First-principles data

[MACE-MPA-0 (machine-learned potential)] tetragonal Au2Cu2InAg [I4mm]: softest optical mode frequency at q = 0 (negative if unstable) = 43.52 cm^-1
[GLLB-SC] tetragonal SnZrSe4 [I-4]: conduction-band effective mass = 0.62 m₀
[DFT-r2SCAN] cubic lead hafnate [Pm-3m], at the lattice parameters of PbTiO3: shear modulus (VRH average) = 129.9 GPa, Hill Young's modulus EH = 343.6 GPa, elastic stiffness constant C11 = 631.7 GPa, elastic stiffness constant C12 = 167.8 GPa, elastic stiffness constant C44 = 86.33 GPa
[DFT-PBEsol] ThSi [P63/mmc], started as wurtzite: average volume per atom = 32.5 Å^3/atom; vs experiment: ThSi (Pnma): volume 24.08 Å³/atom (diffraction)
[MACE-MPA-0 (machine-learned potential)] Mg2CdHg2Te5 [I-4m2] (remark: without LO-TO splitting): highest optical phonon frequency at Γ = 244 cm^-1
[LAK] tetragonal Sr2TiTaO6 [P4/mmm]: calculated energy gap = 0.00 eV
[Stillinger-Weber (force field)] trigonal Cd2SSe [P3m1], ε_biax = +1.5% in the (11-20) plane: strain energy = 4.356 meV per atom, average in-plane stress (tensile positive) = 1.749 GPa
[DFT-PBEsol] TiVMnFe [P4mm], at 10 GPa: average volume per atom = 11.5 Å^3/atom
[DFT-PBE] cubic Na3LiBr4 [P-43m]: ρ = 2.463 g cm⁻³, average nearest-neighbor distance = 2.691 Å, length of lattice vector a = 6.437 Å, average of the 4 shortest interatomic distances from the Br site = 2.792 Å
[PET-OMat-S (machine-learned potential)] trigonal Al3PAsSb [P3m1]: heat of formation = -0.36 eV atom⁻¹
[DFT-HSE06] O1-NiO2 [P-3m1], -1.5% biaxial strain in the (0001) plane: calculated direct gap Eg,dir = 2.724 eV
[PBE+D3(BJ)] monoclinic ZrPtS4 [P2/m]: heat of formation = -0.96 eV atom⁻¹
[DFT-PBE] Sn3Ge2Pb [Imm2] (remark: doubtful: it includes the strain energy of another functional's geometry): heat of formation = 0.12 eV atom⁻¹
[PBE+D3(BJ)] AlCl3 [C2/m]: distance from chlorine to the closest atom in its first coordination shell = 2.332 Å, maximum first-shell Cl–neighbour separation r_max = 2.333 Å
[DFT-r2SCAN] cubic RuCu2 [Fm-3m], at the lattice parameters of CoCu2: magnetic moment per atom = 0.62 μ_B/atom
[DFT-PBE] rhombohedral BaSc2HfO6 [R32], at the lattice parameters of BaSc2TiO6: average nearest-neighbor distance = 2.061 Å, average of the 3 shortest interatomic distances from the Hf site = 1.982 Å